{"formula": "ZrZn2Ga", "sg": "Fm-3m", "xc": "PBEsol", "DOS within ~0.2 eV of EF [states/eV per atom]": 0.567, "mean Fermi speed [10⁵ m/s]": 6.364, "polarization-averaged intraband plasma energy [eV]": 6.687, "direction-averaged resistivity scaling figure of merit (ρ0λ) [10⁻¹⁶ Ω m²]": 7.828}
{"formula": "Cr₄TaTi", "sg": "#216", "case": "+1% biaxial strain in the (110) plane", "xc": "SCAN+rVV10", "DOS within ~0.2 eV of EF [states/eV per atom]": 0.577, "energy relative to the unstrained structure [meV/atom]": 2.898, "mean in-plane stress σ∥ (positive = tensile) [GPa]": 3.406}
{"formula": "ZrHf₃", "sg": "#221", "xc": "rSCAN", "DOS within ~0.2 eV of EF [states/eV per atom]": 1.414, "mean Fermi speed [10⁵ m/s]": 4.046}
{"formula": "Hg₂Rh₃Sb", "sg": "#164", "xc": "HSE06", "DOS within ~0.2 eV of EF [states/eV per atom]": 0.512}
{"formula": "Ag₂ZrLaSb₂", "sg": "#164", "xc": "HSE06", "DOS within ~0.2 eV of EF [states/eV per atom]": 0.386}
{"formula": "Gd3CoSn", "sg": "Pm-3m", "xc": "r2SCAN", "DOS within ~0.2 eV of EF [states/eV per atom]": 0.652, "near-EF spin polarization [%]": 56.76, "isotropic shear modulus μ (Hill approximation) [GPa]": 29.52, "aggregate Young's modulus Y (VRH) [GPa]": 75.44, "C11 [GPa]": 92.42, "C12 [GPa]": 38.69}
{"formula": "CuSrGe₃", "sg": "#107", "case": "on the lattice of SrPtGe3", "xc": "r2SCAN", "DOS within ~0.2 eV of EF [states/eV per atom]": 0.227}
{"formula": "RhTiSc", "sg": "#129", "case": "on the lattice of ScTiCu", "xc": "BEEF-vdW", "DOS within ~0.2 eV of EF [states/eV per atom]": 1.102}
{"formula": "Al₂Zn₂Ca", "sg": "#123", "xc": "LDA", "DOS within ~0.2 eV of EF [states/eV per atom]": 0.285}
{"formula": "alpha-Ta₂C", "sg": "#164", "case": "-0.8% biaxial strain in the (11-20) plane", "xc": "SCAN+rVV10", "DOS within ~0.2 eV of EF [states/eV per atom]": 0.228, "energy relative to the unstrained structure [meV/atom]": 3.110, "mean in-plane stress σ∥ (positive = tensile) [GPa]": -4.649}
{"formula": "MgTaSb", "sg": "P4/nmm", "case": "on the lattice of MgHfSb", "xc": "rSCAN", "DOS within ~0.2 eV of EF [states/eV per atom]": 0.678}
{"formula": "FeRuNbSc", "sg": "#216", "xc": "AM05+SOC", "DOS within ~0.2 eV of EF [states/eV per atom]": 0.280}
{"formula": "InZn₂Sr", "sg": "#216", "case": "on the lattice of SrMg2In", "xc": "LDA", "DOS within ~0.2 eV of EF [states/eV per atom]": 0.451}
{"formula": "NbTiLa₂Ge₂", "sg": "#115", "case": "-1% biaxial strain in the (001) plane", "xc": "r2SCAN", "DOS within ~0.2 eV of EF [states/eV per atom]": 0.800, "energy relative to the unstrained structure [meV/atom]": 2.286, "mean in-plane stress σ∥ (positive = tensile) [GPa]": -1.568}
{"formula": "CuIr₂Ti", "sg": "#123", "xc": "r2SCAN", "DOS within ~0.2 eV of EF [states/eV per atom]": 0.832, "mean Fermi speed [10⁵ m/s]": 2.971, "polarization-averaged intraband plasma energy [eV]": 4.494, "in-plane Drude plasma frequency [eV]": 4.950, "ωp ∥ c [eV]": 3.402, "direction-averaged resistivity scaling figure of merit (ρ0λ) [10⁻¹⁶ Ω m²]": 9.400}
{"formula": "Rh₆Y₂BC", "sg": "#225", "xc": "PBEsol+SOC", "DOS within ~0.2 eV of EF [states/eV per atom]": 0.568}
{"formula": "AlNb₂HfC₄", "sg": "#47", "xc": "PBEsol", "DOS within ~0.2 eV of EF [states/eV per atom]": 0.245, "isotropic shear modulus μ (Hill approximation) [GPa]": 178.6, "aggregate Young's modulus Y (VRH) [GPa]": 439.9, "νH": 0.231, "speed of sound (longitudinal, polycrystalline) [km s⁻¹]": 7.843, "transverse sound velocity vt of the polycrystalline aggregate [km s⁻¹]": 4.637}
{"formula": "Sn₄Ni₂Pd", "sg": "#166", "case": "at 12 GPa", "xc": "PBEsol", "DOS within ~0.2 eV of EF [states/eV per atom]": 0.305}
{"formula": "InPt₂Zn", "sg": "#25", "case": "+0.5% biaxial strain in the (010) plane", "xc": "r2SCAN", "DOS within ~0.2 eV of EF [states/eV per atom]": 0.256, "mean Fermi speed [10⁵ m/s]": 11.08, "energy relative to the unstrained structure [meV/atom]": 0.581, "mean in-plane stress σ∥ (positive = tensile) [GPa]": 1.138}
{"formula": "PtCoSe₄", "sg": "#10", "case": "+1.5% uniaxial strain along [010]", "xc": "LDA", "DOS within ~0.2 eV of EF [states/eV per atom]": 0.349}
{"formula": "RuNbTa₂", "sg": "#123", "case": "-2.25% biaxial strain in the (100) plane", "xc": "SCAN", "DOS within ~0.2 eV of EF [states/eV per atom]": 0.485, "mean Fermi speed [10⁵ m/s]": 5.870, "energy relative to the unstrained structure [meV/atom]": 18.38, "mean in-plane stress σ∥ (positive = tensile) [GPa]": -8.213}
{"formula": "CoRuTa", "sg": "#194", "xc": "HSE06", "DOS within ~0.2 eV of EF [states/eV per atom]": 0.365}
{"formula": "Al₃Pd₂RuZr₃", "sg": "#189", "xc": "optB88-vdW", "DOS within ~0.2 eV of EF [states/eV per atom]": 0.819}
{"formula": "AlRu₂Si", "sg": "#225", "xc": "LDA", "DOS within ~0.2 eV of EF [states/eV per atom]": 0.424, "mean Fermi speed [10⁵ m/s]": 6.180}
{"formula": "AlTe", "sg": "#225", "xc": "MS-PBEl", "DOS within ~0.2 eV of EF [states/eV per atom]": 0.428, "mean Fermi speed [10⁵ m/s]": 10.21}
{"formula": "RuNb₄", "sg": "#69", "xc": "PBEsol", "DOS within ~0.2 eV of EF [states/eV per atom]": 1.097, "isotropic shear modulus μ (Hill approximation) [GPa]": 54.75, "aggregate Young's modulus Y (VRH) [GPa]": 150.8, "νH": 0.377, "speed of sound (longitudinal, polycrystalline) [km s⁻¹]": 5.424, "transverse sound velocity vt of the polycrystalline aggregate [km s⁻¹]": 2.411}
{"formula": "Na2Ag2Al", "sg": "Immm", "xc": "HSE06", "DOS within ~0.2 eV of EF [states/eV per atom]": 0.345, "isotropic shear modulus μ (Hill approximation) [GPa]": 10.90, "aggregate Young's modulus Y (VRH) [GPa]": 29.00, "νH": 0.331, "speed of sound (longitudinal, polycrystalline) [km s⁻¹]": 3.273, "transverse sound velocity vt of the polycrystalline aggregate [km s⁻¹]": 1.645}
{"formula": "PdPt₄", "sg": "#166", "xc": "r2SCAN", "DOS within ~0.2 eV of EF [states/eV per atom]": 1.750}
{"formula": "TiScMg", "sg": "#156", "case": "on the lattice of MgScZr", "xc": "PBEsol+SOC", "DOS within ~0.2 eV of EF [states/eV per atom]": 1.173, "mean Fermi speed [10⁵ m/s]": 1.452}
{"formula": "AlCuCa", "sg": "#129", "xc": "r2SCAN+SOC", "DOS within ~0.2 eV of EF [states/eV per atom]": 0.476}
{"formula": "Ti₂Nb₂TaN₅", "sg": "#156", "xc": "optB88-vdW", "DOS within ~0.2 eV of EF [states/eV per atom]": 0.525}
{"formula": "Co₄N", "sg": "#221", "case": "+1% uniaxial strain along [111]", "xc": "WC", "DOS within ~0.2 eV of EF [states/eV per atom]": 1.357, "near-EF spin polarization [%]": -79.78, "largest atomic spin magnetic moment [Bohr magnetons]": 1.913, "expt.": "Co4N (Pm-3m): ordered moment = 1.43 μB (film, for Co, 300 K, XMCD)"}